Calculations on rhombohedral ZrHf$_{3}$S$_{8}$ (space group No. 166) (uniaxial strain ε = +1.2% along [1$\bar{1}$00]) with SCAN0 (remark: doubtful: the step to a band edge, which was taken from another method's bands, may not hold here) yield a calculated band gap of 2.67 eV.

Calculations on orthorhombic In$_{2}$NiYb (space group No. 63) (uniaxial strain ε = -3% along [010]) with HSE06 hybrid DFT yield a calculated band gap of 0.00 eV.

Calculations on rhombohedral KB$_{2}$BiO$_{6}$ (space group No. 148) with DD-PBE0 yield a calculated band gap of 4.28 eV.

With HSE06+D3(BJ), we obtain for trigonal Sn$_{4}$S$_{4}$SeTe$_{3}$ (space group No. 156) (+1% biaxial strain parallel to (0001)) a calculated band gap of 0.00 eV.

With LAK, we obtain for cubic GaMnRh$_{2}$ (space group No. 225) a calculated band gap of 0.00 eV.

Calculations on orthorhombic PtFe$_{5}$Mn$_{2}$ (space group No. 44) (lattice parameters set to Mn$_{2}$Fe$_{5}$Ni values) with DFT (PBEsol) yield a calculated band gap of 0.00 eV.

Calculations on orthorhombic Ru$_{2}$FeNb$_{3}$Ti$_{6}$ (space group No. 65) (uniaxial strain ε = -3% along [100]) with DFT (PBEsol) yield a calculated band gap of 0.00 eV.

Experiment gives WCa3O6 (P21/c) a band gap of 3.6 eV (powder, diffuse reflectance). With GLLB-SC, we obtain for monoclinic WCa$_{3}$O$_{6}$ (space group No. 14) a calculated band gap of 5.61 eV.

With r2SCAN meta-GGA, we obtain for trigonal GaIn$_{7}$N$_{5}$As$_{3}$ (space group No. 156) a calculated band gap of 0.00 eV.

Calculations on C2H3As (space group Cmc21) with r²SCAN+D3(BJ) yield a calculated band gap of 3.10 eV.

Calculations on trigonal CdCa$_{2}$O$_{3}$ (space group No. 164) with HSE06 hybrid DFT yield a calculated band gap of 3.87 eV.

With HSE06 hybrid DFT, we obtain for Co3Pd2Pt3 (space group P3m1) a calculated band gap of 0.00 eV.

In experiments on CdZn3O4 (alloy, P63mc), the band gap is 2.46 eV (film, near-band-edge luminescence). With r²SCAN-L, we obtain for CdZn3O4 (space group P-4m2) a calculated band gap of 0.38 eV.

Calculations on rhombohedral Al$_{3}$GaIn$_{3}$P$_{7}$ (space group No. 160) with GW (G0W0 from PBEsol) yield a calculated band gap of 1.78 eV.

As measured, unstrained HfGe2 (Cmcm) has a band gap of 0 eV (a metal, no gap). With TM, we obtain for ZrSi2-type HfGe$_{2}$ (uniaxial strain ε = +2% along [001]) a calculated band gap of 0.00 eV.

With DFT (PBEsol), we obtain for Hf4Fe3Co (space group Pmmm) a calculated band gap of 0.00 eV.

Calculations on orthorhombic GaAl$_{2}$Pt$_{3}$Zr$_{3}$ (space group No. 38) with DFT (PBEsol) yield a calculated band gap of 0.00 eV.

Calculations on cubic AlPt$_{7}$ (space group No. 225) (lattice parameters set to Hg$_{7}$Al values) with SG4 yield a calculated band gap of 0.00 eV.

Calculations on orthorhombic Zn$_{2}$MoTi$_{2}$Zr (space group No. 65) (uniaxial strain ε = +3% along [001]) with r²SCAN+SOC yield a calculated band gap of 0.00 eV.

With HSE06 hybrid DFT, we obtain for hexagonal ZrMgS$_{2}$ (space group No. 194) a calculated band gap of 0.80 eV.

With DFT (PBEsol), we obtain for tetragonal TaZrScO$_{6}$ (space group No. 102) (at 15 GPa) a calculated band gap of 3.52 eV.

Calculations on orthorhombic CoFeCrYC (space group No. 47) (-4.5% equibiaxial strain in (001), other strain components zero) with HSE06 hybrid DFT yield a calculated band gap of 0.00 eV.

With revPBE0, we obtain for rhombohedral Sc$_{3}$Ra$_{2}$BaSi$_{3}$H$_{3}$ (space group No. 146) a calculated band gap of 2.17 eV.

With HSE06 hybrid DFT, we obtain for ScGaAlN3 (space group P3m1) a calculated band gap of 2.55 eV.